Calculations on GaInO3 (R3m, rhombohedral) with HSE06@PBE yield a theoretical smallest direct gap of 2.142 eV. In the lab, GaInO3 (β-Ga2O3 type, C2/m) shows a band gap of 3.3 eV (approximate). With PBEsol, we obtain for AlInN4Y2 (R3m, rhombohedral) a lowest optical phonon at the zone centre (negative if imaginary) of 90.21 cm⁻¹. Calculations on GeSi (Pmm2, orthorhombic) (+1.6% biaxial strain in the (001) plane) with Tersoff (force field) (remark: without LO-TO splitting) yield a highest zone-center phonon frequency of 490 cm-1. Measurements on Si0.5Ge0.5 (diamond-type random alloy, Fd-3m) find a highest zone-centre phonon of 490 cm⁻¹ (film, 300 K, Raman scattering). With PBE, we obtain for CHfNNb (R3m, rhombohedral) (on the lattice of TiNbCN) a mean distance to the nearest neighbour of 2.178 Å and a mean distance from the Hf site to its 6 nearest neighbours of 2.198 Å. With r²SCAN, we obtain for BaCaPd4Sb4 (I4/mmm, tetragonal) a formation energy of -0.7 eV/atom. Calculations on lead hafnate (P4mm, tetragonal) with AM05 (remark: doubtful: it includes the strain energy of another functional's geometry) yield an energy relative to the Pm-3m structure of -28.21 meV/atom. Calculations on AlCu2InO4 (P2/m, monoclinic) with HSE03 yield a theoretical smallest direct gap of 2.400 eV. Calculations on Ge2TaTi (Pmm2, orthorhombic) (+3.6% biaxial strain in the (001) plane) with PBEsol yield a density of states within about 0.2 eV of the Fermi level of 0.502 states/eV per atom, a mean Fermi velocity of 5.667 10⁵ m/s, an energy relative to the unstrained cell of 28.89 meV/atom and a mean in-plane stress, positive in tension of 7.915 GPa. Calculations on Al3Ga5N8 (P3m1, trigonal) (+1% uniaxial strain along [1-100]) with PBEsol yield a theoretical band gap of 2.4 eV. With PET-OMat-S (machine-learned potential), we obtain for O25P6Si5 (R-3, rhombohedral) (+1.2% biaxial strain in the (0001) plane) a volume of 13 Å³/atom. Calculations on AsIn2P (P-4m2, tetragonal) (+3% shear strain between [110] and [001]) with PBEsol yield an energy relative to the unstrained cell of 2.790 meV/atom and a shear stress of 1.110 GPa. With PBEsol, we obtain for CaCu5-type Co5La (-1.5% uniaxial strain along [1-100]) a volume of 14 Å³/atom. Experiment gives unstrained Co5La (P6/mmm) a volume of 14.96 Å³/atom (diffraction). Calculations on CoNi4Si10 (R-3m, rhombohedral) with PBEsol yield a volume of 13 Å³/atom. With BLYP, we obtain for ferberite (FeWO4) (P2/c) (+1.6% uniaxial strain along [001]) a theoretical band gap of 0.0 eV. With PBE, we obtain for AuO2Sb (P3m1, trigonal) a mean electron effective mass of 0.99 m_e. With MACE-MPA-0 (machine-learned potential), we obtain for cubic cesium manganese fluoride (remark: not the ground state) a shear modulus (Hill average) of 30.85 GPa, a Young's modulus (Hill average) of 77.72 GPa, an elastic constant C11 of 84.63 GPa, an elastic constant C12 of 38.53 GPa, an elastic constant C44 of 37.50 GPa and a Poisson's ratio (Hill average) of 0.260.